Computed values

Crystal; Space group; System; measured; Functional; Remark; Result
BaHo2ZnO5; Pnma; -; -; HSEsol; -; formation enthalpy -3.12 eV/atom
BaSn5; P6/mmm; -; a = 5.37, c = 7.097 Å (hexagonal, single crystal, 300 K, single-crystal X-ray diffraction); PBE0; -; "lattice parameter a 5.335 angstrom; lattice constant c 7.228 angstrom"
hercynite (iron(II) aluminate); -; -; -; RPBE; -; μ_spin(Fe) 3.20 μ_B
cubic sodium chlorate; -; -; -; PBE0; -; calculated band gap Eg 8.44 eV
tetragonal BiOCl; P4/nmm; -; -; vdW-DF3-opt2; without LO-TO splitting; highest optical phonon frequency at Γ 464 cm-1
TiS3 (titanium trisulfide); P21/m; -; volume = 18.12 Å³/atom (293 K, diffraction); PBE; -; atomic volume 20.8 Å³/atom
LiV3O8 (lithium trivanadate); P21/m; -; -; r2SCAN0; the highest of several in any direction; LO phonon frequency at Γ 1140 cm-1
CsCl-type ruthenium aluminide; -; -; volume = 13.39 Å³/atom (diffraction); revTPSS; -; atomic volume 13.2 Å³/atom
VCl3 (vanadium(III) chloride); R-3; -; formation enthalpy = -134 kcal/mol (BiI3 type, 298 K); r2SCAN+D4; -; formation enthalpy -1.69 eV/atom
Ti2GaN; P63/mmc; -; -; r²SCAN; -; formation enthalpy -1.33 eV/atom
L10 NbIr; -; -; -; MS2; -; "elastic constant C33 482 GPa; elastic constant C44 145 GPa; elastic constant C66 52.0 GPa"
CeB6 (cerium hexaboride); Pm-3m; -; bulk modulus = 168 GPa (single crystal, 200 K, ultrasonic); PBEsol; -; bulk modulus B0 179 GPa
LaAgSb2; P4/nmm; -; -; r2SCAN+D3; -; formation enthalpy -0.86 eV/atom
Ti3AlC2 (titanium aluminum carbide 312); P63/mmc; -; -; r2SCAN+rVV10; -; atomic volume 12.6 Å³/atom
perovskite potassium trifluorozincate; Pm-3m; -; -; BLYP; -; formation enthalpy -2.64 eV/atom
A15 Nb3Ge; Pm-3n; -; a = 5.166 Å (β-W); LDA; -; lattice parameter a 5.069 angstrom
NbAu2; P6/mmm; on the r2SCAN structure; -; RPA; -; formation enthalpy -0.16 eV/atom
Tl3AsS4 fangite; -; -; a = 8.894, b = 10.855, c = 9.079 Å (diffraction, on the paper's own axes); PBE; -; "lattice parameter a 9.307 angstrom; unit-cell edge length b 11.143 angstrom; lattice constant c 9.349 angstrom"
fluorite cadmium(II) fluoride; Fm-3m; -; C44 = 21.75 GPa (fluorite, single crystal, 300 K, ultrasonic); optB88-vdW; -; "elastic constant C33 175 GPa; elastic constant C44 19.6 GPa; elastic constant C66 19.6 GPa"
2H-tungsten diselenide; -; -; band gap = 1.3 eV (2H, time-resolved ARPES); PBEsol; -; calculated band gap Eg 1.02 eV
YSi2; P6/mmm; -; volume = 17.53 Å³/atom (diffraction); PBE; -; atomic volume 19.2 Å³/atom
La5Ge3; P63/mcm; -; a = 8.946, c = 6.893 Å (polycrystal, powder X-ray diffraction); r2SCAN+D4; -; "lattice parameter a 9.008 angstrom; lattice constant c 6.921 angstrom"
rock-salt vanadium monoxide; -; -; a = 4.073 Å (NaCl type, 298 K); PBEsol; -; lattice parameter a 4.187 angstrom
zhangpeishanite (barium fluoride chloride); -; -; -; revPBE+D3; -; formation enthalpy -3.40 eV/atom